DFT results

compound & space group & method & atomic volume [Å³/atom] & experiment \\
\hline
monoclinic InSb$_2$Se$_4$Br & C2/m, monoclinic & revPBE+D3 & 26.4 & volume = 27.35 Å³/atom (293 K, diffraction) \\